DFT results

Compound  Space group  Case  Method  Remark  Result  measured
barium lanthanum tantalum oxide (Ba2LaTaO6)  P2_1/c, monoclinic  (010) biaxial strain, ε∥ = +2.4%, ε⊥ = 0  DFT-PBEsol  -  theoretical min. direct gap 3.574 eV  -
RbCaClBr2  Cmcm, orthorhombic  using the KCaClBr2 cell parameters  PBE0  -  theoretical min. direct gap 6.897 eV  -
indium aluminum chloride (InAlCl6)  C2, monoclinic  under uniaxial strain of +1.5% in the [100] direction  PBEsol+D3(BJ)  -  theoretical min. direct gap 3.794 eV  -
X2-Y2SiO5  C2/c  +2% biaxial strain in the (001) plane  OFR2  -  theoretical min. direct gap 4.756 eV  unstrained Y2SiO5 (C2/c): optical gap 6.69 eV (8 K)
MgAl2GeO6  R-3, rhombohedral  -  DFT-HSE06  -  theoretical min. direct gap 6.821 eV; median optical excitation energy 14.57 eV  -
niobium vanadium selenide (Nb3VSe10)  Pm, monoclinic  biaxially strained by +1% in the (001) plane  r²SCAN+D3(BJ)  doubtful: the gap is so narrow that the bands may be crossed or inverted  theoretical min. direct gap 0.054 eV  -
MgCdZnPbS4  I-4  on the lattice of MgCdZnHgS4  DFT-HSE06  -  theoretical min. direct gap 2.955 eV  -
C2H6Cd  P2_1/c, monoclinic  at 2 GPa  HSE06+D3  -  theoretical min. direct gap 5.008 eV  -
KBiHfTiO6  F-43m, cubic  -  DFT-r2SCAN  -  theoretical min. direct gap 1.721 eV  -
Lu2C2N4O  C2/c, monoclinic  using the La2C2N4O cell parameters  DFT-HSE06  -  theoretical min. direct gap 4.593 eV  -
C12H16NiO2S8  P-1, triclinic  at 2 GPa  GW (G0W0@PBEsol)  -  theoretical min. direct gap 1.499 eV  -
C8H10N2O3  Cc, monoclinic  -  DD-r²SCANH  -  theoretical min. direct gap 5.202 eV  -
Cu4ZnHgGe2S2Se6  Cm  +1.5% biaxial strain in the (001) plane  SCAN0  -  theoretical min. direct gap 1.521 eV  -
rubidium sodium zinc telluride (RbNaZnTe2)  C2/c, monoclinic  -  DFT-HSE06  -  theoretical min. direct gap 2.596 eV  -
Ga2Al2NP3  P3m1, trigonal  under uniaxial strain of +1.5% in the [0001] direction  DFT-HSE06  -  theoretical min. direct gap 0.761 eV; E(ε) − E(0) 1.996 meV atom⁻¹; tension-positive uniaxial stress 2.652 GPa  -
phosphorus trioxide  P2_1/m, monoclinic  -  MN12-SX  -  theoretical min. direct gap 5.035 eV  -